Simulation summary

Q: What does r2SCAN give for a (311)-oriented surface of half-Heusler TaRhSn (remark: may be polar)?
A: The surface energy is 2.1 J/m².

Q: What does r²SCAN+rVV10 give for silver ditungstate (#2)?
A: The density is 7.89 g/cm³, the energy above competing phases is -4 meV/atom and the cohesive energy is 5.68 eV/atom.

Task: estimate the r²SCAN+rVV10 result for Ac5Te7 (C2/m).
Answer: volume 40 Å³ per atom

Task: estimate the PBEsol result for a (011)-oriented surface of Co5Ga6 (#71) (spin polarisation off).
Answer: work function 4.3 eV

Task: estimate the r2SCAN result for HgMoTe2 (#160).
Answer: formation energy -0.2 eV per atom

Task: estimate the r2SCAN result for a (114)-oriented surface of ordered Hf0.5Ti0.5Ru (#123).
Answer: work function 3.6 eV

Task: estimate the r2SCAN result for a (110)-oriented surface of BaRu2O8 (#12) (remark: on (110), next to O).
Answer: energy of H2's fragments side by side in r2SCAN -2.29 eV

Task: estimate the r2SCAN result for Gd16Bi15AlO48 (#146).
Answer: shear modulus 37 GPa and Young's modulus 94 GPa

Task: estimate the r2SCAN result for Sc2CoP (Amm2).
Answer: bulk modulus 106 GPa

Q: What does r²SCAN+rVV10 give for Cs2SiAs2 (#72)?
A: The volume is 35 Å³ per atom.
Experimentally, it has a volume of 35.06 Å³/atom (diffraction).

Q: What does RPBE give for CaPd3Au2 (P6/mmm) (remark: +3.18 eV and +2.76 eV on other faces)?
A: The adsorption energy of OOH by RPBE is 2.77 eV.

Q: What does r2SCAN give for Ca2Pt4Al3 (#64)?
A: The formation energy is -1.1 eV per atom.

Task: estimate the HSE06 result for CaZnTeS (#160).
Answer: calculated band gap 2.6 eV

Task: estimate the r²SCANh result for a neutral tellurium vacancy (V_Te) in Cs2CdTe2 (#72).
Answer: change of the net moment by a vacancy 0.00 μB

Q: What does r2SCAN give for a (111)-oriented surface of thortveitite-type scandium disilicate?
A: The surface energy is 1.2 J/m².

Q: What does r2SCAN give for a (20-1)-oriented surface of Pb2WO5 (#12)?
A: The surface energy is 0.4 J/m².